Computed values

## Sn2Ni3Te2 [R-3m]
DFT (PBEsol) results
minimum optical phonon frequency ω_min at the Γ point (imaginary modes negative): -49.06 cm-1

## MgZnO2 [P3m1], +3% uniaxial strain along [0001]
DFT (PBEsol) results
E(ε) − E(0): 3.866 meV per atom
tension-positive uniaxial stress: 3.828 GPa

## hexagonal close-packed elemental lithium
DFT (PBE) results
bulk modulus B0: 14 GPa
lab value: Li (cubic, Im-3m): bulk modulus 12.13 GPa (298 K)

## AuMg [Pm-3m], using the MgPd cell parameters
optB88-vdW results
near-Fermi-level density of states (DOS, window half-width ≈ 0.2 eV): 0.249 states/eV per atom
Fermi velocity averaged over the Fermi surface: 13.60 10⁵ m/s

## Nb2HfCN2 [P-3m1]
DFT (PBE) results
volume: 11 Å³ per atom

## wurtzite aluminium nitride [P6_3mc], at a pressure of 4 GPa
DFT (PBEsol) results
minimum optical phonon frequency ω_min at the Γ point (imaginary modes negative): 235.6 cm-1

## MgCdTe2 [P-4m2]
DFT (PBE) results
effective mass of electrons: 0.12 m_0

## InBAs2 [R3m]
LAK results
near-Fermi-level density of states (DOS, window half-width ≈ 0.2 eV): 0.043 states/eV per atom

## GeSiC2 [P-4m2]
WC results
calculated smallest valence-to-conduction band gap at the same k-point: 1.771 eV

## TiSi3C4 [P-4m2], +1% (001) biaxial strain
DFT (r2SCAN) results
effective mass of electrons: 0.38 m_0

## Nb2MoN3 [P-6m2]
DFT-LDA results
calculated energy gap: 0.0 eV

## fluorite-type PtGa2 [Fm-3m], at 6 GPa
DFT (r2SCAN) results
volume: 17 Å³ per atom
lab value: PtGa2 (Fm-3m) at ambient pressure: volume 17.21 Å³/atom (diffraction)

## 3C-carborundum
DFT (PBEsol) results
C44: 243.8 GPa
Poisson's ratio (Voigt–Reuss–Hill average): 0.171
Vickers hardness (empirical model): 28.27 GPa
longitudinal sound velocity vl (polycrystalline): 12.10 km/s
isotropic aggregate VS: 7.622 km/s
Debye temperature from elastic constants: 1147 K
lab value: C44 256 GPa (zinc blende (3C, beta), quoted earlier experiment), Poisson's ratio 0.17 (3C, 298 K, isotropic aggregate average from single-crystal elastic constants), Vickers hardness 2500 kgf/mm², or 24.52 GPa (β, pressureless-sintered dense commercial ceramic), longitudinal speed of sound 11.2 km/s (cubic), Debye temperature 1200 K (3C); SiC (phase not stated): transverse speed of sound 7220 m/s (ceramic, sintered, high density plate, ultrasound)

## strontium hydride bromide [P4/nmm]
DFT (PBEsol) results
C44: 26.72 GPa
maximum zone-centre vibrational frequency of the computational cell: 916.8 cm-1
Poisson's ratio (Voigt–Reuss–Hill average): 0.250
longitudinal sound velocity vl (polycrystalline): 3.923 km/s
isotropic aggregate VS: 2.264 km/s
Debye temperature from elastic constants: 271.8 K

## MoTiN [I4_1md]
DFT (PBEsol) results
minimum optical phonon frequency ω_min at the Γ point (imaginary modes negative): 111.2 cm-1
phonon resistivity ρph perpendicular to c at room temperature: 78.41 μΩ·cm
ρc (phonon-limited, 300 K): 167.1 μΩ·cm
λ: 0.949
electron MFP at room temperature: 1.593 nm

## Ga3P2N [P3m1]
DFT (PBEsol) results
crystal density: 4.616 g cm⁻³
mean nearest-neighbor separation: 2.153 Å
a-axis lattice constant: 3.637 Å
cell parameter along the c axis: 8.952 Å
average N-site bond length (4 nearest neighbors): 2.112 Å

## 4H hexagonal metallic silver, -1.5% (0001) biaxial strain
DFT (PBEsol) results
bulk resistivity at room temperature: 2 μΩ·cm
lab value: unstrained Ag (cubic, Fm-3m): resistivity 1.59 μΩ cm (293 K)

## ordered Sc0.5Al0.5N [P4/mmm], [110] axis strained uniaxially by +1.2%
DFT (PBEsol) results
a-axis lattice constant: 3.049 Å
cell parameter along the c axis: 4.298 Å
crystal density: 4.156 g cm⁻³
mean nearest-neighbor separation: 2.140 Å
shortest Al–X distance (X in the first shell): 2.140 Å
distance from aluminum to the furthest atom in its first coordination sphere: 2.171 Å

## ordered Si0.5Ge0.5O2 [I4_1md]
HSE06+D3(BJ) results
remark: doubtful: it includes the strain energy of another functional's geometry
GeO2–SiO2 mixing energy (P42/mnm endmembers as reference): 29.40 meV per atom

## Cd2BaP2 [P-3m1]
DFT (PBEsol) results
remark: without LO-TO splitting
highest Γ-point phonon frequency: 257 cm-1
lab value: highest zone-centre phonon 262 cm⁻¹ (powder, Raman)

## strontium boride [Pm-3m]
DFT (PBE) results
volume: 11 Å³ per atom

## zincblende zinc monoxide
PBEsol on HSE06 bands + spin-orbit coupling results
300 K electron mobility averaged over x, y and z: 311.5 cm2/V·s
mean μe in the strained plane at room temperature: 311.5 cm2/V·s
electron mobility μ⊥ (perpendicular to the strained plane, T = 300 K): 311.5 cm2/V·s
lab value: ZnO (wurtzite, P63mc): electron mobility 200 cm²/(V s) (bulk)

## aluminium [Fm-3m], (110) in-plane biaxial strain of +1%, no out-of-plane cell relaxation
RPBE results
near-Fermi-level density of states (DOS, window half-width ≈ 0.2 eV): 0.417 states/eV per atom
Fermi velocity averaged over the Fermi surface: 14.49 10⁵ m/s
orientationally averaged unscreened plasma frequency: 12.47 eV
(ρλ)_avg over directions: 5.054 10⁻¹⁶ Ω m²
E(ε) − E(0): 1.637 meV per atom
average in-plane stress (σxx + σyy)/2 (tensile > 0): 1.623 GPa
lab value: unstrained Al (Fm-3m): plasma energy 12.3 eV (Drude fit to optical data), product of resistivity and mean free path 7.6 10⁻¹⁶ Ω m² (single crystal, by Fuchs' model, residual resistivity against thickness)

## Al2GaP3 [I-4m2]
GFN1-xTB (tight binding) results
volume: 22 Å³ per atom